formula; symmetry; system; functional; result; measured
MoZr2Se3Te3; P3m1; -; r²SCAN+rVV10; mean density of states in a window of roughly ±0.2 eV centred on E_F 0.384 states/eV per atom; -
MnCr3Ga4; P4/mmm; -; rMS-RPBEl; "mean density of states in a window of roughly ±0.2 eV centred on E_F 0.458 states/eV per atom; spin polarization around the Fermi energy -53.20 %; largest atomic spin magnetic moment 2.657 μ_B"; -
CrRh4NiAl2; P4/mmm; on the lattice of CrRh4NiGa2; TASK; "mean density of states in a window of roughly ±0.2 eV centred on E_F 1.009 states/eV per atom; spin polarization around the Fermi energy -5.57 %; largest atomic spin magnetic moment 3.278 μ_B"; -
CaLaIrAu; Amm2; constrained to the CaLaIrNi lattice; vdW-DF-cx; "mean density of states in a window of roughly ±0.2 eV centred on E_F 0.541 states/eV per atom; average Fermi velocity 4.449 10⁵ m/s"; -
Ti3C2; P-3m1; -; r²SCAN+SOC; mean density of states in a window of roughly ±0.2 eV centred on E_F 0.646 states/eV per atom; -
Cr3Nb7; C2/m; -; HSE06; mean density of states in a window of roughly ±0.2 eV centred on E_F 0.739 states/eV per atom; -
CaLaIrZn; Amm2; under uniaxial strain of -2.25% in the [001] direction; rev-vdW-DF2; "mean density of states in a window of roughly ±0.2 eV centred on E_F 0.669 states/eV per atom; average Fermi velocity 3.662 10⁵ m/s"; -
BaCaTaNbO6; F-43m; -; PBEsol; mean density of states in a window of roughly ±0.2 eV centred on E_F 0.252 states/eV per atom; -
NpAl2; Fd-3m; -; HSE06; "mean density of states in a window of roughly ±0.2 eV centred on E_F 0.406 states/eV per atom; spin polarization around the Fermi energy 5.29 %; largest atomic spin magnetic moment 3.874 μ_B"; ordered moment 1.5 μB (polycrystal, for Np, neutron diffraction)
CoCu3Al; I4mm; -; PBEsol+SOC; "mean density of states in a window of roughly ±0.2 eV centred on E_F 0.762 states/eV per atom; largest atomic spin magnetic moment 1.266 μ_B; largest magnitude of the atomic orbital moment μ_L 0.098 μ_B"; -
Co4Ni3Cu; P2/m; -; r2SCAN; "mean density of states in a window of roughly ±0.2 eV centred on E_F 0.785 states/eV per atom; spin polarization around the Fermi energy -66.14 %; largest atomic spin magnetic moment 2.056 μ_B"; -
PtZn7Cd; Fmm2; -; MS1; mean density of states in a window of roughly ±0.2 eV centred on E_F 0.247 states/eV per atom; -
ZrCoCu4; F-43m; -; HSE06; "mean density of states in a window of roughly ±0.2 eV centred on E_F 0.407 states/eV per atom; spin polarization around the Fermi energy -23.31 %; largest atomic spin magnetic moment 2.019 μ_B"; -
Cd2LaRh; Cmcm; under uniaxial strain of +1% in the [010] direction; r2SCAN; "mean density of states in a window of roughly ±0.2 eV centred on E_F 0.528 states/eV per atom; E_strain 0.653 meV per atom; uniaxial stress (tension positive) 1.086 GPa"; -
IrPdGe2Si2; R-3m; -; PBEsol; mean density of states in a window of roughly ±0.2 eV centred on E_F 0.252 states/eV per atom; -
PbZnSnS3; P3m1; -; PBEsol; mean density of states in a window of roughly ±0.2 eV centred on E_F 0.058 states/eV per atom; -